Simulation summary

Task: estimate the HSE06+D3 result for BaGa2GeS6 [P1].
Answer: mean atomic volume 22.3 Å³/atom

Task: estimate the r2SCAN result for Ga6Ni5 [P-3m1].
Answer: mean atomic volume 12.7 Å³/atom

Q: What does r2SCAN give for Sr5Tl3 [I4/mcm]?
A: The mean atomic volume is 39.3 Å³/atom.

Task: estimate the r²SCAN+rVV10 result for CdCu2SiSe3S [Pmn21].
Answer: mean atomic volume 21.3 Å³/atom

Task: estimate the r2SCAN result for SnLa16Si11 [P-4].
Answer: mean atomic volume 29.5 Å³/atom

Task: estimate the r2SCAN result for NaCrO5As [C2/c].
Answer: mean atomic volume 11.3 Å³/atom

Task: estimate the r2SCAN result for InMg2AsN4 [Pmn21].
Answer: mean atomic volume 12.8 Å³/atom

Q: What does r2SCAN give for Zn4CdSe5 [I-4m2]?
A: The mean atomic volume is 23.9 Å³/atom.

Q: What does HSE06+D3 give for AlCd2CuTe4 [Pmn21]?
A: The mean atomic volume is 29.7 Å³/atom.

Q: What does r2SCAN give for LiScO2 [I41/amd]?
A: The mean atomic volume is 10.2 Å³/atom.

Q: What does r2SCAN give for Nb3Sr2Li2O10 [I4/mmm]?
A: The mean atomic volume is 12.2 Å³/atom.

Q: What does r²SCANh give for HfBa4O6 [R-3c]?
A: The mean atomic volume is 18.2 Å³/atom.

Task: estimate the r²SCAN+rVV10 result for GaCoFe3 [Cm].
Answer: mean atomic volume 11.8 Å³/atom

Task: estimate the r2SCAN result for OsZr3Ca8O16 [C2/m].
Answer: mean atomic volume 13.0 Å³/atom

Task: estimate the r2SCAN result for In5IrLa [P4/mmm].
Answer: mean atomic volume 24.2 Å³/atom

Task: estimate the r2SCAN result for yttrium selenate [Pbcn].
Answer: mean atomic volume 18.0 Å³/atom

Q: What does r2SCAN give for Rb6PdSn2 [R-3m]?
A: The mean atomic volume is 44.6 Å³/atom.

Task: estimate the r2SCAN result for Ta5Ge3 [I4/mcm].
Answer: mean atomic volume 16.5 Å³/atom

Q: What does r2SCAN give for Na3BiMg2O6 [C2/m]?
A: The mean atomic volume is 11.5 Å³/atom.

Q: What does r2SCAN give for cobalt monoboride [Pnma]?
A: The mean atomic volume is 7.5 Å³/atom.
Experiment gives CoB (Pnma) a volume of 7.86 Å³/atom (diffraction).

Q: What does r2SCAN give for sodium indate [R-3m]?
A: The mean atomic volume is 12.4 Å³/atom.

Q: What does r²SCAN+rVV10 give for VSe5 [C2/m]?
A: The mean atomic volume is 24.2 Å³/atom.

Task: estimate the r2SCAN result for Pd2Rh [P-3m1].
Answer: mean atomic volume 14.7 Å³/atom

Task: estimate the r2SCAN result for LaAl3Ge3 [P63/mmc].
Answer: mean atomic volume 23.1 Å³/atom